1. BiNi2AlO6 (R3, No. 146): r²SCAN+U+rVV10 V/N 10.4 Å3/atom
2. Rb3SeS2 (Immm, No. 71): DD-RSH-CAM with spin-orbit coupling calculated bandgap difference (lowest direct − fundamental, DD-RSH-CAM) 0.23 eV
3. CuHfTaTe5 (P21/m, No. 11): r²SCAN+rVV10 calculated density 7.86 g/cm3, energy relative to competing phases 20 meV atom⁻¹, cohesive energy Ec 4.52 eV per atom, DOS(EF) 0.17 per eV per atom
4. BeB10CAs2 (Cm): derived from diffusion Monte Carlo on cohesion (with LDA's fixed nodes) and from the RPA on formation and cohesion (on r²SCAN's orbitals) amount by which the random phase approximation underestimates the cohesive energy 0.38 eV per atom
5. Ca2TiVN4 (P4mm, No. 99), u: 6.1, j: 0.0, double counting: fixed, bands: pbesol, kelvin: 600: PBEsol+DMFT at 600 K with U = 6.1 eV, J = 0 eV and a fixed double counting, paramagnetic paramagnetic DMFT band gap 0.0 eV, DMFT mass enhancement 1/Z 1.84, Sommerfeld coefficient γ per formula unit from DMFT 16.0 mJ/(mol K²), maximum persistent local magnetic moment along one axis in the paramagnetic state (DMFT) 0.51 μB, largest instantaneous local magnetic moment along one axis from DMFT 1.54 μB
6. TcO2 (P42/mnm, No. 136), (111)-oriented surface: r2SCAN surface energy 1.88 J/m²
7. Cr5CoGa2 (P4/mmm, No. 123): r2SCAN V/N 13.1 Å3/atom
8. ZrTi2WN6 (Pmm2): r2SCAN calculated density 7.52 g/cm3, cohesive energy Ec 6.25 eV per atom, DOS(EF) 0.11 per eV per atom
9. LiVCoGe (F-43m, No. 216): r2SCAN ΔHf -0.20 eV per atom
10. La3RuSn (Pnma, No. 62): r2SCAN (remark: the crystal is unstable) energy liberated on incorporation of H2 1.75 eV per molecule
11. AuGaTiS4 (Imma, No. 74): r²SCAN+rVV10 ΔHf -0.76 eV per atom
12. Ti4Cr2Ge5 (Ibam, No. 72), u: 5.9, double counting: fixed, bands: pbesol, kelvin: 600: PBEsol+DMFT at 600 K with U = 5.9 eV and a fixed double counting, paramagnetic paramagnetic DMFT band gap 0.0 eV, DMFT mass enhancement 1/Z 1.60, Sommerfeld coefficient γ per formula unit from DMFT 32.8 mJ/(mol K²), maximum persistent local magnetic moment along one axis in the paramagnetic state (DMFT) 0.94 μB, largest instantaneous local magnetic moment along one axis from DMFT 2.27 μB
13. AgTiVO5 (Pna21, No. 33): r2SCAN magnetic moment per atom 0.00 μB/atom
14. CuSiO3 (P21/c, No. 14): r²SCAN+U largest local moment 0.75 μB, saturation magnetization 0.00 T, energy by which FM order is favored over the best competing order -1 meV per magnetic atom
15. K2Pt3TiCl12 (P-1, No. 2): r2SCAN calculated energy gap 1.31 eV
16. Zn2MnSnO6 (C2, No. 5): r²SCAN+U+rVV10 (remark: the magnetic order is undecided) magnetic moment per atom 0.30 μB/atom
17. K3MnGa2O6(OH)4 (P1, No. 1): r2SCAN modulus of elasticity in shear 8 GPa, modulus of elasticity 23 GPa
18. PtAu2O5 (Imma, No. 74): r2SCAN (remark: the magnetic order is undecided) magnetic moment per atom 0.08 μB/atom
19. orthoferrite YbFeO3: HSE06 HSE06 mean altermagnetic band splitting 0.025 eV
20. GeSe3S (Pbcm): r²SCAN+rVV10 calculated density 4.00 g/cm3, energy relative to competing phases 52 meV atom⁻¹, cohesive energy Ec 3.21 eV per atom
21. BaZrSnO5 (P4/nmm, No. 129): r2SCAN V/N 25.9 Å3/atom
22. Cu2NiO3 (C2, No. 5): r²SCAN+U calculated density 6.67 g/cm3, energy relative to competing phases 47 meV atom⁻¹
23. VSbP (Cm, No. 8): r²SCAN+rVV10 magnetic moment per atom 0.00 μB/atom
24. CaGe2As2 (R-3m, No. 166): r2SCAN calculated energy gap 0.00 eV
25. TaVO3F4 (P3m1, No. 156): HSE06 calculated energy gap 4.58 eV
26. Ni3CuGeSi3 (Pm): r²SCAN+rVV10 calculated density 6.58 g/cm3, energy relative to competing phases 102 meV atom⁻¹, cohesive energy Ec 4.94 eV per atom, DOS(EF) 0.29 per eV per atom
27. Be4Ni3Al5O16 (P-1, No. 2): HSE06 calculated energy gap 2.20 eV
28. LiReO4 (P63mc, No. 186): the RPA on the volume (on r²SCAN's orbitals) RPA atomic volume 25.22 Å3/atom; vs measured: LiReO4 (P-1): volume = 14.47 Å³/atom (diffraction)
29. AuInHfF6 (P-1, No. 2): r2SCAN magnetic moment per atom 0.00 μB/atom
30. RuSiO5 (C2/c, No. 15): r²SCAN+rVV10 (remark: the magnetic order is undecided) largest local moment 0.99 μB, saturation magnetization 0.00 T, abs(P(EF)) 0.00 %, energy by which FM order is favored over the best competing order -1 meV per magnetic atom
31. Cu3Mo2O9 (P-1, No. 2): r²SCAN+U+rVV10 magnetic moment per atom 0.00 μB/atom
32. InTiO3 (P63/mcm, No. 193): r²SCAN+U calculated density 4.48 g/cm3, energy relative to competing phases 19 meV atom⁻¹